Simulation summary

Crystal & Space group & System & Theory & Remark & Cell volume per atom [A^3/atom] & measured \\
\hline
cubic intermetallic HfV & Pm3̄m, No. 221 & spins parallel & DFT-PBEsol & - & 17.3 & - \\
rhombohedral AgNi₂IO₆ & R3, No. 146 & -1% biaxial strain in the (0001) plane & PET-OMat-S (machine-learned potential) & not the ground state & 11.8 & - \\
Ba2CoAl & R3m & - & DFT-PBEsol & - & 33.6 & - \\
monoclinic magnesium orthostannate (Mg₂SnO₄) & C2/m, No. 12 & -0.75% uniaxial strain along [100] & PET-OMat-S (machine-learned potential) & - & 12.0 & - \\
trigonal TeAs₂ & P3̄m1, No. 164 & +1.5% uniaxial strain along [1-100] & MACE-MPA-0+D3(BJ) (machine-learned potential) & - & 24.4 & - \\
tetragonal BaLaMnRuO₆ & I4̄, No. 82 & - & DFT-PBEsol & doubtful: a missing or small moment may come from starting with too little spin, or none & 11.9 & - \\
monoclinic gadolinium pyrosilicate (Gd₂Si₂O₇) & C2/m, No. 12 & - & DFT-PBEsol & - & 13.3 & Gd2Si2O7 (P-1): volume 12.29 Å³/atom (diffraction) \\
orthorhombic USSe & Pnma, No. 62 & +0.5% uniaxial strain along [100] & CHGNet 0.3.0 (machine-learned potential) & - & 21.7 & - \\
monoclinic ordered Rb₁.₅K₀.₅HgPb & Pm, No. 6 & - & DFT-PBEsol & - & 40.5 & - \\
tetragonal MgCoPt₂B (magnesium cobalt platinum boride) & P4/mmm, No. 123 & - & PET-OMat-S (machine-learned potential) & - & 13.5 & - \\
tetragonal KMnAs (potassium manganese arsenide) & P4/nmm, No. 129 & at 4.5 GPa & PET-OMat-S (machine-learned potential) & doubtful: it relaxed to a cell whose proportions differ from the given one's by over 8% & 20.6 & - \\
tetragonal intermetallic Co₄AgSn₅ & P4/mmm, No. 123 & - & DFT-PBEsol & - & 16.3 & - \\